formula & space group & system & theory & remark & calculated smallest direct gap [eV] & expt. \\
\hline
SrSiAs₂ & #122 & - & PBE0 & - & 2.375 & - \\
LiNbO3-type zinc metatitanate & - & uniaxial [11̄00] strain of +1.6%, laterally clamped & AM05 & - & 2.980 & unstrained ZnTiO3 (R-3): band gap 3.06 eV \\
Al2BP3 & I-4m2 & +6.75% shear strain between [001] and [110] & TASK & - & 1.562 & - \\
ScAlB₂N₄ & #6 & - & DFT-HSE06 & - & 3.577 & - \\
FrK₃Br₄ & #65 & - & B1WC & - & 5.270 & - \\
LiLaSe2 & P-3m1 & - & LMBJ & - & 2.804 & - \\
Mg₃ZnO₄ & #65 & biaxially strained by -2% in the (001) plane & DFT-HSE06 & - & 5.556 & - \\
Mg2Zr3O8 & C2/m & - & DFT-HSE06 & - & 5.699 & - \\
lithium tetraselenophosphate & #31 & - & vdW-DF3-opt1 & - & 1.947 & - \\
Cl & P21/c & - & QSGW & - & 6.323 & - \\
CsMg₂Cd₂P₃ & #166 & - & SCAN+rVV10 & - & 1.094 & - \\
Ca₃Sr₃As₄P₂ & #189 & in the unit cell of Ba₃Sr₃As₄P₂ & DFT-r2SCAN & doubtful: the gap is so narrow that the bands may be crossed or inverted & 0.859 & - \\
Ca2TlInBr5Cl & P1 & - & MGGAC & - & 3.962 & - \\
wurtz-stannite Ag₂CdSiS₄ & - & - & B1WC & - & 2.130 & band gap 2.56 eV (powder, diffuse reflectance) \\
B₂NP & #122 & biaxially strained by -3.6% in the (001) plane, cell otherwise fixed & B3PW91 & - & 4.093 & - \\
BSi₂P & #122 & pressure: 12 GPa & M06-SX & - & 0.725 & - \\